We ran GGA-PBEsol on the (10-10) surface of La3MnGa3Ge2 (space group P-62m) (12.4 Å thin film) (remark: not the ground state) and found that its calculated bandgap is 0.00 eV.

When a (110) surface slab of TaPd2Zn (approximately 8 Å thick, with Pt on the outermost Pd sites) is calculated with GGA-PBEsol, the calculated bandgap is 0.00 eV.

We ran rVV10 on a nanosheet of SiBiTe3 (space group P-31m) (1 monolayer) and found that its calculated bandgap is 1.32 eV. Experiment gives bulk SiBiTe3 (R-3) a band gap of 0.25 eV (infrared absorption edge).

When Ta5NbW6 (space group Immm) is calculated with HSE, the calculated bandgap is 0.00 eV.

When the (10-10) surface of Sc3Pt2Ag3 (space group P-62m) (6.3 Å thin film) is calculated with r²SCAN, the calculated bandgap is 0.00 eV.

We ran HSE on the (110) surface of RhPtGe (space group F-43m) (4.1 Å thin film) and found that its calculated bandgap is 0.00 eV.

When the (001) surface of ScAsSe (space group Pnma) (9.0 Å thin film) is calculated with HSE, the calculated bandgap is 0.66 eV.

We ran r²SCAN on Ta2PtCoCu2Al2 (space group P-4m2) and found that its calculated bandgap is 0.00 eV.

We ran r²SCAN on a (110) surface slab of Sr5MgIn4 (approximately 9 Å thick, with Hg on the outermost In sites) and found that its calculated bandgap is 0.00 eV.

We ran r²SCAN on the (10-11) surface of Zr2N2Se (space group P63/mmc) (9.2 Å thin film) and found that its calculated bandgap is 1.44 eV.

We ran GGA-PBEsol on a (010) surface slab of Ca2PdAu (thickness: approx. 9 Å, indexing: ordered cell) and found that its calculated bandgap is 0.00 eV.

We ran HSE on TiCoPtGa (space group I-4m2) and found that its calculated bandgap is 0.00 eV.